Calculated properties

1. Si$_{8}$CGe$_{7}$ (C2), under biaxial strain of -0.75% in the (001) plane: AM05 calculated E$_{g}$^dir 0.308 eV
2. NbMn$_{2}$TiO$_{8}$ (Cmmm), at the lattice parameters of TiV$_{2}$NbO$_{8}$: GGA-PBEsol (remark: doubtful: differences from other cells or methods may come from unequal k-meshes, smearings or other settings) highest spin moment of any atom 2.498 μ_B
3. HfGeO4 (P-4m2): PBE0@PBE calculated bandgap 3.1 eV
4. zinc-blende cadmium telluride, +1.5% shear, axes [110] and [001]: GGA-PBEsol (remark: without LO-TO splitting) maximum zone-center phonon frequency (no LO-TO splitting) 142 1/cm [measured: unstrained CdTe (F-43m): highest zone-centre phonon 141 cm⁻¹ (Raman scattering)]
5. Ga2BAs3 (Imm2), -3% biaxial strain in the (010) plane, other dimensions held: LDA lowest zone-centre optic mode frequency (negative when imaginary) 72.24 1/cm
6. CoMnP (P$\bar{6}$2m), under biaxial strain of +1.2% in the (0001) plane: GGA-PBE unit-cell parameter a 5.915 angstrom, cell parameter along the c axis 3.404 angstrom, theoretical density 6.996 g cm⁻³, mean nearest-neighbour distance 2.295 angstrom, shortest Mn–neighbor distance in the first coordination shell 2.401 angstrom, longest Mn–neighbour distance in the first coordination sphere 2.705 angstrom
7. GaSbP$_{6}$ (R3m): GGA-PBEsol electronic density of states near the Fermi level (within about 0.2 eV) 0.200 states/eV per atom
8. vanadium monoselenide (Cmcm): GGA-PBEsol highest spin moment of any atom 1.999 μ_B
9. Al$_{6}$La (Pm$\bar{3}$m): PET-MAD-S 1.6 (machine-learned potential) lowest zone-centre optic mode frequency (negative when imaginary) -98.54 1/cm
10. HfZrRuN3 (P21/m): PET-OMat-S (machine-learned potential) average volume per atom 11 Å^3/atom
11. CsCl-type TlMg, under biaxial strain of -0.75% in the (001) plane: GGA-PBEsol theoretical density 8.085 g cm⁻³, mean nearest-neighbour distance 3.125 angstrom, shortest Mg–neighbor distance in the first coordination shell 3.125 angstrom, longest Mg–neighbour distance in the first coordination sphere 3.125 angstrom, (001) out-of-plane strain 0.828 %
12. Al$_{2}$GaAsSb$_{2}$ (Imm2), external pressure of 6 GPa: MACE-MPA-0 (machine-learned potential) lowest zone-centre optic mode frequency (negative when imaginary) 63.39 1/cm
13. NiCo$_{7}$Si$_{8}$ (R3): PET-OMat-S (machine-learned potential) C44 105.4 GPa, isotropic Poisson ratio (VRH) 0.283, aggregate compressional wave velocity V$_{P}$ 7.445 km s⁻¹, S-wave velocity of the polycrystalline material 4.098 km s⁻¹, Debye characteristic temperature from elastic data 613.2 K
14. ZrI4 (P-43m), -1% biaxial strain in the (001) plane: rev-vdW-DF2 (remark: doubtful) m$_{h}$* (harmonic average over directions) 1.166 m₀
15. SnSi$_{2}$ (I4/mmm): GGA-PBE electronic density of states near the Fermi level (within about 0.2 eV) 0.456 states/eV per atom, ⟨v$_{F}$⟩ 12.47 10⁵ m/s
16. Al2PBr (R3m): PBEsol+D3 average volume per atom 25 Å^3/atom
17. Mg$_{4}$S$_{2}$SeTe (Imma), Imma-ordered, unlike-pair fraction 62%: GGA-PBE m$_{h}$* (harmonic average over directions) 0.328 m₀
18. TaSiC2 (P3m1): PET-OMat-S (machine-learned potential) average volume per atom 12 Å^3/atom
19. TiZr$_{2}$N$_{3}$ (P2$_{1}$/m), under biaxial strain of +1% in the (010) plane: GGA-PBEsol longest Ti–neighbour distance in the first coordination sphere 2.238 angstrom, (010) out-of-plane strain -0.672 %
20. Ni21Ga2B6 (Fm-3m): GGA-PBE average volume per atom 10 Å^3/atom
21. AlIn$_{2}$P$_{3}$ (P3m1): GGA-PBEsol ΔH$_{f}$ -0.3 eV per atom
22. barium aluminum niobate (P4/mmm): r²SCAN+D3(BJ)-ATM G$_{H}$ 115.0 GPa, polycrystalline Young's modulus (Hill) 282.4 GPa, C11 328.1 GPa, C12 111.2 GPa, C13 111.6 GPa
23. FeRuV$_{2}$ (P4/mmm), under biaxial strain of +1.6% in the (100) plane: RPBE electronic density of states near the Fermi level (within about 0.2 eV) 1.159 states/eV per atom, degree of spin polarisation around E$_{F}$ 23.44 %, highest spin moment of any atom 1.931 μ_B, E$_{strained}$ − E$_{unstrained}$ 6.844 meV per atom, mean in-plane normal stress in the tension-positive convention 5.274 GPa
24. V$_{3}$Ga$_{3}$N$_{8}$ (P$\bar{6}$), [0001] axis strained uniaxially by +1.5%: MACE-MPA-0 (machine-learned potential) average volume per atom 13 Å^3/atom
25. NaGeN (P6$_{3}$mc): GGA-PBE theoretical density 4.151 g cm⁻³, mean nearest-neighbour distance 2.176 angstrom, unit-cell parameter a 3.104 angstrom, cell parameter along the c axis 10.51 angstrom, average distance from the Na site to its 13 nearest neighbors 2.980 angstrom
26. SnHf$_{2}$GeO$_{8}$ (Cmm2): GGA-PBEsol bulk elastic modulus 217 GPa
27. In2GaAlAs4 (Pmm2), on the lattice of In2GaAlSb4: r²SCAN0 (remark: doubtful: the run may have ended in a false, metastable or unconverged electronic or spin state) calculated E$_{g}$^dir 0.719 eV
28. GaAgSr$_{2}$O$_{4}$ (P4/mmm), +1.5% shear, axes [110] and [001]: r²SCAN calculated bandgap 1.8 eV
29. antimony trioxide, ultrathin sheet: PBE0@PBE calculated E$_{g}$^dir 4.829 eV
30. Sn$_{2}$MgO$_{5}$ (Cmcm), external pressure of 5 GPa: GGA-PBEsol calculated E$_{g}$^dir 2.237 eV
31. Fe$_{6}$CoMn (Pmm2), external pressure of 16 GPa: GGA-PBE electronic density of states near the Fermi level (within about 0.2 eV) 1.184 states/eV per atom
32. AlSc$_{3}$O$_{6}$ (R3): SevenNet-0 (machine-learned potential) (remark: without LO-TO splitting) maximum zone-center phonon frequency (no LO-TO splitting) 643 1/cm